DFT-r2SCAN run on tetragonal Ta₄NiGa (201) surface (space group P4/mcc), non-spin-polarized finished: surface energy = 2.88 J/m²
DFT-r2SCAN run on γ-LiFeO₂ finished: calculated band gap = 1.51 eV
r2SCAN+DMFT at 600 K run on triclinic LuV₂O₆ (space group P-1) finished: magnetic ions' share of the states at the poorer edge of the gap by DMFT, taken as 0 if there is no gap or a wide band sets it = 35 %
DFT-r2SCAN run on PtSi3P2 (space group P1) finished: electronic permittivity by r2SCAN = 16.34
DFT-r2SCAN run on Fe3Sn2Ge3 (space group P-1) finished: energy of formation = 0.24 eV per atom
r2SCAN+rVV10 run on monoclinic C₆H₄BO₂Br (space group C2/c) finished: volume = 11.5 Å³ per atom [experimental value: volume 12.09 Å³/atom (120 K, diffraction)]
DFT-r2SCAN run on orthorhombic Mo₂NiB₂ finished: shear modulus = 195 GPa, Young's modulus = 486 GPa
HSE06+D3 run on orthorhombic GaAlTeS₂ (space group Cmc2₁) finished: energy of formation = -0.80 eV per atom
DFT-r2SCAN run on tetragonal CaCo₂B₂ (space group I4/mmm) finished: density = 4.82 g/cm³, energy above competing phases = -15 meV/atom, cohesive energy = 5.13 eV/atom, states at Fermi level = 0.16 per eV per atom
DFT-r2SCAN run on tetragonal MgGa₂SiN₄ (space group I-42m) finished: energy of formation = -0.98 eV per atom
r2SCAN+rVV10 run on monoclinic InTeS (110) surface (space group P2₁/c) finished: surface energy = 0.32 J/m²
DFT-HSE06 run on Bi₂Pt₂O₇ pyrochlore finished: calculated least direct gap = 2.24 eV